Mg2Pb (space group Fm-3m), at 4.5 GPa by EAM (force field) -> volume 27.3 Å3/atom [measured: Mg2Pb (Fm-3m) at ambient pressure: volume 26.38 Å³/atom (293 K, diffraction)]
AgSn (space group Pm-3m) by r2SCAN+D3(BJ) -> theoretical Eg 0.00 eV
ordered MgTe0.25Se0.25S0.5 (space group Cm) by SevenNet-l3i5 (machine-learned potential) -> arithmetic mean of the Voigt and Reuss shear moduli 16.83 GPa, polycrystalline Young's modulus (Hill) 44.81 GPa, polycrystalline Poisson's ratio ν (Hill average) 0.331, aggregate compressional wave velocity VP 4.819 km/s, polycrystalline transverse sound velocity 2.420 km/s, θD from the mean sound velocity 270.8 K
spinel Cr2S4Zn (space group Fd-3m), ferromagnetic configuration by PBE -> highest spin moment of any atom 2.893 μB
ordered Sn0.75Si0.25 (space group P-4m2), +1.6% [110] uniaxial strain, lateral dimensions fixed by GFN1-xTB (tight binding) -> energy difference ΔE with respect to the unstrained lattice 2.034 meV atom⁻¹, uniaxial tensile stress (negative in compression) 1.315 GPa
forsterite (Mg2O4Si), uniaxially strained by +1.6% along [100] by PBEsol -> theoretical minimum vertical band gap 4.684 eV [measured: unstrained Mg2O4Si (forsterite, Pnma): band gap 8.7 eV (300 K, normal-incidence specular reflectance)]
ordered In1.5Al1.5NP2 (space group P3m1) by MACE-MPA-0 (machine-learned potential) -> arithmetic mean of the Voigt and Reuss shear moduli 31.10 GPa, polycrystalline Young's modulus (Hill) 83.09 GPa, elastic modulus C11 116.3 GPa, elastic modulus C12 69.53 GPa, elastic modulus C13 53.68 GPa, elastic modulus C33 179.9 GPa
CdF2 (space group P42/mnm), -2.4% biaxial strain in the (001) plane by PBE (remark: doubtful) -> directional harmonic mean hole mass ⟨1/mh*⟩⁻¹ 1.496 m₀
Ba2MnNiO6 (space group P4/mmm), uniaxially strained by -0.5% along [110] by PBE -> DOS within ~0.2 eV of EF 0.938 states/eV per atom, degree of spin polarisation around EF 0.54 %, highest spin moment of any atom 2.363 μB, energy difference ΔE with respect to the unstrained lattice 0.192 meV atom⁻¹, uniaxial tensile stress (negative in compression) -0.983 GPa
MoN2Ti (space group R-3m) by PBE -> min. optical phonon freq. at Γ (imag. as negative) 123.2 cm⁻¹
I5Pb2Rb (space group I4/mcm) by PBE+D3(BJ) -> elastic modulus C13 9.36 GPa, elastic modulus C33 21.90 GPa, elastic modulus C44 10.29 GPa
Al3AsPSb (space group Imm2), constrained to the Ga3PAsSb lattice by PET-MAD-S 1.6+D3(BJ) (machine-learned potential) -> arithmetic mean of the Voigt and Reuss shear moduli 36.97 GPa, polycrystalline Young's modulus (Hill) 94.32 GPa, polycrystalline Poisson's ratio ν (Hill average) 0.276, aggregate compressional wave velocity VP 5.721 km/s, polycrystalline transverse sound velocity 3.184 km/s, θD from the mean sound velocity 369.0 K